In2 S3 Se3 Y2 (P1); DFT (LDA) (remark: doubtful: it includes the strain energy of another functional's geometry); energy of mixing from YInSe3 and YInS3 in the R3c structure: 4.842 meV/atom
As1 Be1 H1 Sr1 (P3m1); HISS+SOC; calculated band gap: 2.4 eV
Ca1 La2 Pd3 (P4/mmm); r2SCAN+SOC; calculated band gap: 0.0 eV
digallium pentatelluride (I4/m); DFT-PBEsol; volume: 30 Å³ per atom
boron monoselenide (R-3m); PET-MAD-S 1.6+D3(BJ) (machine-learned potential) (remark: without LO-TO splitting); highest zone-center phonon frequency: 1011 cm⁻¹
Al2 In1 S3 (C2/m); HSE06+D3(BJ); formation energy: -0.9 eV per atom
Au1 Rh3 Zn2 (P4/mmm); HISS; volume: 14 Å³ per atom
Al2 In2 N3 Sb1 (Pm); DFT-HSE06; volume: 17 Å³ per atom
Ag3 Ba1 Y2 (P4/mmm); DFT-PBEsol; volume: 26 Å³ per atom
Al3 Ga2 Sc1 (P-4m2); DFT-HSE06; calculated band gap: 0.0 eV
Cu2S3 (Fdd2); rev-vdW-DF2 (remark: doubtful); hole mass (harmonic mean over directions): 0.764 m_e
In1 Sc1 Se2 (Cm); DFT-r2SCAN; volume: 26 Å³ per atom
Mg1 Mo1 S4 (P2/c); TM; volume: 20 Å³ per atom
KNa2P (Pmmn); PET-OMAD-S (machine-learned potential); formation energy: -0.3 eV per atom
SrMgTl2Cl6 (R-3); DFT-r2SCAN (remark: doubtful); mean electron effective mass: 0.70 electron masses
A-lanthanum(III) oxide; DFT (LDA); volume: 16 Å³ per atom [measured: La2O3 (Ia-3): volume = 18.62 Å³/atom (diffraction)]
Be3 Mg2 S2 Se3 (R3m); DFT-PBEsol; volume: 19 Å³ per atom
Fe2 O5 Sr3 (Immm), pressure: 6 GPa; DFT-PBEsol (remark: doubtful); lowest optical phonon at the zone centre (negative if imaginary): 95.87 cm⁻¹
Y2Sc3In2N7 (R3m); DFT-PBEsol (remark: doubtful); static dielectric constant: 51
Nb6C2N (P312); DFT (LDA); volume: 13 Å³ per atom
As2 Be2 K1 Li1 (P-3m1); MS0; mean electron effective mass: 0.52 electron masses
CaZn2Al (R-3m), on the lattice of CaCu2Al; WC; density of states within about 0.2 eV of the Fermi level: 0.428 states/eV per atom; mean Fermi velocity: 7.095 10⁵ m/s
lead titanium oxide (R3c); vdW-DF-C09; volume: 12 Å³ per atom [measured: PbTiO3 (P4mm): volume = 12.67 Å³/atom (158 K, diffraction)]
SrCa3Pt (Pm-3m); BEEF-vdW (remark: without LO-TO splitting); highest zone-center phonon frequency: 191 cm⁻¹